Calculated properties

According to PBEsol, IrRhSn4 (space group P4/mmm) (remark: without LO-TO splitting) has a highest-frequency Γ mode without LO–TO splitting of 179 cm⁻¹.
At the MACE-MPA-0+D3(BJ) (machine-learned potential) level, CS2 (space group Pa-3) shows a formation enthalpy of 0.21 eV/atom.
At the r²SCAN+rVV10 level, Ta$_2$FeCoNi$_4$ (space group Cmmm) (remark: doubtful: the reference from which the result counts may be unsound) shows a mixing enthalpy with respect to I4/mmm TaCoNi$_2$ and I4/mmm TaFeNi$_2$ of -5.065 meV per atom.
At the r²SCAN+D3(BJ) level, Bi$_2$TeSe$_2$ (space group C2/m) shows a V/N of 31.1 Å^3/atom. Experimentally, Bi2TeSe2 (R-3m) has a volume of 29.43 Å³/atom (diffraction).
At the r²SCAN+SOC level, In$_2$BNAs$_2$ (space group Cm) shows an average DOS within approximately ±0.2 eV of the Fermi level of 0.056 states/eV per atom.
According to PET-MAD-S 1.6 (machine-learned potential), ordered Ga$_2$GeTe$_{0.5}$Se$_{0.5}$ (space group I-4) has a formation enthalpy of -0.28 eV/atom.
According to SevenNet-l3i5 (machine-learned potential), Ti6CSb2 (space group P-62m) has a formation enthalpy of -0.52 eV/atom.
According to PBEsol, Mg$_2$CdNi$_3$Zn$_2$ (space group Immm) has a formation enthalpy of -0.13 eV/atom.
According to r2SCAN, wolframite-type MgMoO$_4$ (space group P2/c) ((001) in-plane biaxial strain of -1.2%) has a unit-cell parameter a of 4.634 Å, a unit-cell edge length b of 5.632 Å, a c-axis lattice parameter of 4.926 Å, a volumetric mass density of 4.760 g/cc, a mean NN distance of 1.852 Å and a shortest center-to-vertex distance in the O coordination polyhedron of 1.774 Å.
At the PET-MAD-S 1.6 (machine-learned potential) level, CdZn$_2$S$_3$ (space group I-4m2) shows a V/N of 21.4 Å^3/atom.
At the WC level, MgS (space group P63mc) (remark: doubtful: it includes the strain energy of another functional's geometry) shows an energy difference ΔE with respect to the P42/mnm phase of -23.58 meV per atom.
At the r2SCAN level, TiCu$_2$Al (space group Fm-3m) (ε_[110] = -1.5%, uniaxial) shows a V/N of 13.3 Å^3/atom. Experiment gives unstrained TiCu2Al (Fm-3m) a volume of 13.66 Å³/atom (diffraction).
According to HSE06, CrRh$_4$CuGa$_2$ (space group P4/mmm) has a V/N of 13.3 Å^3/atom.
At the r²SCAN+rVV10 level, W4SeTe7 (space group Cm) shows an average W-site bond length (6 nearest neighbors) of 2.699 Å.
At the r2SCAN level, In$_7$PAs$_6$ (space group R3m) shows a unit-cell parameter a of 4.300 Å, a c-axis lattice parameter of 73.70 Å, a volumetric mass density of 5.422 g/cc, a mean NN distance of 2.625 Å, a shortest center-to-vertex distance in the In coordination polyhedron of 2.564 Å and a largest In–ligand distance in the first coordination shell of 2.646 Å.
According to MACE-MPA-0 (machine-learned potential), Be$_2$PN$_3$ (space group Cmc2$_1$) has an isotropic shear modulus μ (Hill approximation) of 162.9 GPa, a Young's modulus E in the Hill approximation of 388.1 GPa, a Hill-averaged Poisson ratio of 0.191, a longitudinal sound speed in the polycrystalline material of 11.58 km/s, an aggregate shear-wave velocity V$_S$ of 7.155 km/s and a Debye temperature (elastic) of 1179 K.
According to PET-OMat-S (machine-learned potential), V$_3$Ge$_2$Sn (space group Imm2) (remark: doubtful: it relaxed to a cell whose proportions differ from the given one's by over 8%) has a formation enthalpy of 0.18 eV/atom.
According to r2SCAN, ordered BaScAs$_{0.25}$P$_{0.75}$ (space group I4mm) has a volumetric mass density of 3.795 g/cc, a mean NN distance of 2.928 Å, a unit-cell parameter a of 6.063 Å, a c-axis lattice parameter of 21.35 Å, an average bond length from As to its 4 closest atoms of 2.773 Å and an average bond length from P to its 4 closest atoms of 2.684 Å.
According to r2SCAN, AlBiO$_3$ (space group C2/m) has a highest phonon frequency at q = 0 for the cell used in the calculation of 658.0 cm⁻¹.
At the SOGGA level, V$_2$TiMoSi$_4$ (space group Pmm2) shows a formation enthalpy of -0.49 eV/atom.
At the PET-OMAD-S (machine-learned potential) level, SrMgCu2Cd2 (space group P-3m1) (remark: without LO-TO splitting) shows a highest-frequency Γ mode without LO–TO splitting of 211 cm⁻¹.
At the PET-OMat-S (machine-learned potential) level, Hg2Mg3S2Te3 (space group R3m) shows a formation enthalpy of -0.64 eV/atom.
At the HSE06 level, Ga$_3$BNSb$_3$ (space group Cm) shows an average DOS within approximately ±0.2 eV of the Fermi level of 0.161 states/eV per atom.
According to PBEsol, Ti$_2$NbZn (space group I4/mmm) has a formation enthalpy of -0.08 eV/atom.
At the r2SCAN level, GaAlB2Sb4 (space group Pmm2) shows a V/N of 23.4 Å^3/atom.
At the PBEsol level, Rb$_2$YScS$_4$ (space group P2/m) shows a calculated band gap of 1.82 eV.
According to HSE06, TiRh$_2$Al$_3$ (space group P4/mmm) (+1.5% biaxial (001) strain at constant perpendicular cell length) has an average DOS within approximately ±0.2 eV of the Fermi level of 0.295 states/eV per atom, a strain energy per atom of 7.758 meV per atom and a mean in-plane stress (negative in compression) of 5.697 GPa.
According to PBEsol, Zr$_3$NiAgCuAl$_3$ (space group P-6) has a V/N of 16.7 Å^3/atom.
According to HSE06+D3, NS (space group P21/c) (at 1.5 GPa) (remark: doubtful: a label or description may not fit the structure that was computed) has a unit-cell parameter a of 4.351 Å, a unit-cell edge length b of 4.609 Å and a c-axis lattice parameter of 6.971 Å. When NS (P21/c) is measured, a = 4.485, b = 3.767, c = 8.452 Å (143 K, on the paper's own axes).
At the HLE17 level, Co2HfSi2 (space group I4/mmm) (+2% biaxial strain in the (110) plane, other dimensions held) shows an average DOS within approximately ±0.2 eV of the Fermi level of 0.582 states/eV per atom.
According to PBEsol, BaCu$_2$ (space group Cmmm) has a V/N of 23.4 Å^3/atom.
At the r2SCAN level, ordered Cd$_{0.2}$Hg$_{0.4}$Zn$_{0.4}$S (space group R3m) shows a formation enthalpy of -0.62 eV/atom.